Tl4CdI6 (P4/mnc): theory against experiment

Lattice constant c. Experiment gives 9.601 Å (293 K, diffraction) and 9.603 Å (diffraction). Calculations give 9.642 Å with revPBE+D3, 9.913 Å with HSE06, 9.968 Å with LAK, 9.601 Å with PBEsol, 9.84 Å with r²SCAN, 9.706 Å with r2SCAN+rVV10, 9.968 Å with vdW-DF2, 9.637 Å with vdW-DF3-opt2, 9.448 Å with LDA, 9.745 Å with MS2, 9.662 Å with OFR2, 9.931 Å with PBE, 9.898 Å with PBE0 and 9.715 Å with rVV10.

Volume. Experiment gives 37.12 Å³/atom (diffraction) and 37.19 Å³/atom (293 K, diffraction). Calculations give 35.24 Å³/atom with HSE06+D3, 40.13 Å³/atom with HSE06, 36.57 Å³/atom with revPBE+D3, 39.89 Å³/atom with PBE0, 36.69 Å³/atom with optB86b-vdW, 38.65 Å³/atom with r2SCANh, 37.25 Å³/atom with revTPSS, 38.57 Å³/atom with r²SCAN, 38.99 Å³/atom with r2SCAN-L, 41.59 Å³/atom with LAK, 40.6 Å³/atom with PBE, 39.19 Å³/atom with r2SCAN+D4, 35.37 Å³/atom with PBEsol and 33.25 Å³/atom with LDA.

Lattice constant a. Measurements give 9.229 Å (293 K, diffraction) and 9.231 Å (293 K, diffraction). Calculations give 9.415 Å with PBE0, 9.131 Å with PBE+D3, 9.135 Å with revPBE+D3, 9.176 Å with rev-vdW-DF2, 9.04 Å with vdW-DF-cx, 9.302 Å with r2SCAN0, 9.437 Å with HSE06, 9.244 Å with AM05, 8.799 Å with LDA, 9.25 Å with optB88-vdW, 9.001 Å with PBEsol, 9.286 Å with r²SCAN, 9.484 Å with PBE and 9.151 Å with r2SCAN+D3.

Band gap. Experiment gives 2.8 eV. Calculations give 2.26 eV with BEEF-vdW, 1.60 eV with LDA, 2.50 eV with r²SCAN, 2.56 eV with r2SCAN+D4, 3.52 eV with PBE0, 3.23 eV with PBE0, on the r2SCAN+rVV10 structure, 2.62 eV with HSE06, 1.79 eV with PBEsol, 2.49 eV with HSE06, corrected for spin-orbit coupling, 2.77 eV with HISS, on the r2SCAN+rVV10 structure, 1.79 eV with vdW-DF2, 2.20 eV with PBE, 2.23 eV with HSE06 with spin-orbit coupling, on the r2SCAN+rVV10 structure and 1.94 eV with optB88-vdW.